DFT results

formula  space group  case  functional  remark  result  measured
Z-phase NbCrN  -  -  DFT-LDA  -  density of states within about 0.2 eV of the Fermi level 0.372 states/eV per atom  -
cubic HfAuSn  F-43m  -  DFT-LDA  -  bulk modulus 137 GPa  -
hexagonal YHI2  P63/mmc  -  SCAN+rVV10  -  hole mass (harmonic mean over directions) 1.571 m_e  -
trigonal NiPSe  P3m1  lattice fixed to that of NiPTe  rVV10  -  lowest optical phonon at the zone centre (negative if imaginary) 120.8 cm⁻¹  -
orthorhombic Ti3Ga  Pmmn  -  r2SCAN+SOC  -  volume 16 Å³/atom  Ti3Ga (P63/mmc): volume = 16.54 Å³/atom (diffraction)
rhombohedral ordered Rb0.8K0.2H  R-3m  -  DSH  -  calculated band gap 5.9 eV  -
V2Pt3Zn  P4/mmm  +0.75% uniaxial strain along [001]  r2SCAN+SOC  -  density of states within about 0.2 eV of the Fermi level 0.567 states/eV per atom; energy relative to the unstrained cell 0.640 meV/atom; uniaxial stress, positive in tension 1.901 GPa  -
Ti3Pt5  P4/mmm  -  HSE  -  density of states within about 0.2 eV of the Fermi level 0.320 states/eV per atom  -
orthorhombic AgSnSb2  Cmmm  -  GGA-PBEsol  -  lowest optical phonon at the zone centre (negative if imaginary) 48.88 cm⁻¹  -
rhombohedral BaSrLaRuO6  R3  uniaxial strain ε = +1.5% along [11-20]  r²SCAN  not the ground state  largest spin moment on one atom 1.824 μB; energy relative to the unstrained cell 1.248 meV/atom; uniaxial stress, positive in tension 1.786 GPa  -
monoclinic K2InI5  C2  -  PET-MAD-S 1.6 (machine-learned potential)  -  formation energy -1.3 eV/atom  -
tetragonal AgZnAsO4  I-4  -  GGA-PBEsol  -  volume 15 Å³/atom  -
rhombohedral In2Ga3P4Sb  R3m  -  SOGGA  -  elastic constant C44 32.69 GPa; Poisson's ratio (Hill average) 0.283; Vickers hardness (empirical estimate) 5.335 GPa; longitudinal speed of sound in a polycrystal 4.923 km/s; transverse speed of sound in a polycrystal 2.708 km/s; elastic Debye temperature 313.3 K  -
tetragonal Al3BN2P2  P-4m2  (001)-plane biaxial strain: +0.8%  DFT-LDA  -  volume 13 Å³/atom  -
Sc2Si4O11  P-1  -  r2SCAN+rVV10  -  electron effective mass 1.43 m_e  -
hexagonal YAuSi  P63mc  -  r²SCAN  -  density of states within about 0.2 eV of the Fermi level 0.390 states/eV per atom  -